When Al3W3Mo2 intermetallic in Cmm2, orthorhombic is calculated with HSEsol, the calculated bandgap energy is 0.0 eV.
When MgCo2Sn in P4/mmm is calculated with DFT (LDA), the incompressibility is 153 GPa.
When InMnAu2 in Fm-3m (on the lattice of MgMnAu2) is calculated with WC, the mean density of states in a window of roughly ±0.2 eV centred on E_F is 0.380 states/eV per atom, the average Fermi velocity is 8.367 10⁵ m/s, the spin polarisation in the vicinity of the Fermi level is -23.30 % and the maximum local spin moment is 3.614 μB.
When AlB2-type manganese diboride in P6/mmm, hexagonal (under +3.38% shear between [1-100] and [0001]) is calculated with hybrid DFT (HSE06) (remark: doubtful: the result may have an error that comes from the set-up or the analysis), the maximum local spin moment is 3.450 μB. In the lab, unstrained MnB2 (P6/mmm) shows an ordered moment of 2.6 μB (powder, for Mn, neutron diffraction).